According to DFT-LDA, orthorhombic VSbO₅ in #38 (remark: doubtful) has a calculated band gap of 0.3 eV.
At the DFT (PBE) level, orthorhombic AgBa₂Si₃ in #70 (-1.2% uniaxial strain parallel to [001]) shows a volume of 27 Å3/atom. In the lab, unstrained AgBa2Si3 (Fddd) shows a volume of 26.30 Å³/atom (diffraction).
According to DFT (PBE), rhombohedral AgScSe₂ in #160 (same cell size and shape as ScAgS₂) has a me* of 0.54 m_e.
According to DFT-LDA, a two-dimensional (2D) nanosheet of BiSbS₃ (remark: doubtful) has an IP of 6.0 eV.
At the DFT (PBEsol) level, orthorhombic Al₄PSb₂As in #25 shows a volume of 25 Å3/atom.
According to DFT (PBE), rhombohedral PdPtK₄ in #166 has a calculated min. direct gap of 0.960 eV.
According to DFT-LDA, tetragonal MoNb in #141 has an electronic DOS in a window of about ±0.4 eV centered on the Fermi energy of 0.655 states/eV per atom and an energy difference ΔE with respect to the Cmmm ordered configuration of 0.974 meV per atom.
At the DFT (PBEsol) level, orthorhombic SnGeSi₂O₈ in #44 (+0.5% uniaxial strain parallel to [010]) shows a calculated band gap of 2.5 eV.
At the DFT (PBE) level, monoclinic Sn in #12 (pressurized to 0.5 GPa) (remark: doubtful) shows an enthalpy with the Pm3̄m phase taken as zero of -46.49 meV per atom.
According to DFT (r2SCAN), hexagonal PbLaP in #187 has an electronic DOS in a window of about ±0.2 eV centered on the Fermi energy of 0.494 states/eV per atom and an avg. Fermi velocity vF of 5.489 10⁵ m/s.
According to PBE+D3, monoclinic GeSi₃O₈ in #5 has a directionally averaged hole effective mass (harmonic mean) of 2.373 m_e.
At the DFT (PBE) level, tetragonal SnWS₄ in #82 (remark: doubtful) shows a me* of 0.72 m_e.
According to PET-OMAD-S (machine-learned potential), orthorhombic NbBiTe₄ in #74 (-1% (010) biaxial strain) has a volume of 32 Å3/atom.
At the DFT-LDA level, cubic BiIn in #216 (-1.6% (110) biaxial strain) (remark: doubtful) shows an electronic DOS in a window of about ±0.2 eV centered on the Fermi energy of 0.136 states/eV per atom.
At the DFT (PBEsol) level, hexagonal PbNi₄BaSi₂ in #187 shows a formation energy from the elements of -0.3 eV/atom.
At the DFT (r2SCAN) level, monoclinic NiS₂O₅ in #15 shows a highest spin moment of any atom of 1.720 μ_B.